Computed values

Experiment gives ZrGa3 (I4/mmm) a volume of 17.21 Å³/atom (diffraction). Calculations on ZrGa3 (space group I4/mmm) with SevenNet-0 (machine-learned potential) yield a volume per atom of 18 Å³ per atom.
Calculations on C18H10O4 (space group P-1) with SCC-DFTB+LJ (tight binding) (remark: doubtful) yield a hole conductivity effective mass (directional harmonic mean) of 3.991 mₑ.
Calculations on CdAl2B6 (space group P6/mmm) with LDA yield a volume per atom of 9 Å³ per atom.
With HSE06+D3(BJ), we obtain for Ca6SO2I6 (space group P-31m) a volume per atom of 27 Å³ per atom.
With PBEsol, we obtain for Fe2CoMn3 (space group P2/m, monoclinic) a cell parameter a of 4.231 Å, a b lattice parameter of 2.423 Å, a length of lattice vector c of 5.961 Å, a density of 9.114 g/cm3, an average nearest-neighbor distance ⟨dNN⟩ of 2.415 Å and a conventional unit cell angle β of 90.54 degrees.
With r²SCAN+D3(BJ), we obtain for Hg3GeO4 (space group P1, triclinic) (-0.75% (100) biaxial strain) an E_strained − E_unstrained of 0.777 meV atom⁻¹ and an average in-plane stress (σxx + σyy)/2 (tensile > 0) of -0.736 GPa.
With PET-OMat-S (machine-learned potential), we obtain for Rb2Sc2Bi2Te (space group I4/mmm, tetragonal) a minimum optical phonon frequency ω_min at the Γ point (imaginary modes negative) of -35.03 cm-1.
Calculations on cubic CaSiO3 perovskite (space group Pm-3m) (at 3 GPa) with PBEsol yield a hole conductivity effective mass (directional harmonic mean) of 0.852 mₑ.
Calculations on GaAlN2 (space group Cm) (-2.4% biaxial strain in the (001) plane, other dimensions held) with PBEsol yield a hole conductivity effective mass (directional harmonic mean) of 0.630 mₑ, an E_strained − E_unstrained of 19.46 meV atom⁻¹ and an average in-plane stress (σxx + σyy)/2 (tensile > 0) of -12.30 GPa.
With r²SCAN+D3(BJ), we obtain for C36H30N4 (space group P-1) (remark: doubtful: the cell isn't fully relaxed) a minimum optical phonon frequency ω_min at the Γ point (imaginary modes negative) of 45.67 cm-1.
With HSE06, we obtain for CrO (space group P42/mmc) (-2.4% biaxial strain in the (001) plane, other dimensions held) a magnetic moment per atom of 0.0 μB/atom.
With r²SCAN, we obtain for In2GaYN4 (space group Amm2) a calculated minimum direct energy gap of 0.776 eV.
Calculations on LaCoGaSi (space group Cmcm, orthorhombic) with PBEsol yield a density of electronic states g(E) within roughly 0.2 eV on either side of the Fermi level of 0.856 states/eV per atom, an isotropic shear modulus μ (Hill approximation) of 30.82 GPa, an aggregate Young's modulus Y (VRH) of 84.16 GPa, a Voigt-Reuss-Hill Poisson ratio ν_VRH of 0.365, a polycrystalline longitudinal sound velocity of 4.642 km s⁻¹ and a polycrystalline transverse sound velocity of 2.138 km s⁻¹.
With r²SCAN+rVV10+SOC, we obtain for Ir2Sn2SeS (space group Pc, monoclinic) (-2.4% (010) biaxial strain) an electron effective mass of 1.83 mₑ.
With r²SCAN, we obtain for Hf4AuGeC2 (space group P-6m2, hexagonal) (+1.5% (0001) biaxial strain) a volume per atom of 16 Å³ per atom.
With PBEsol, we obtain for C14H18Br2At2N2 (space group P-1, triclinic) (remark: doubtful: the cell isn't fully relaxed) a calculated minimum direct energy gap of 2.422 eV.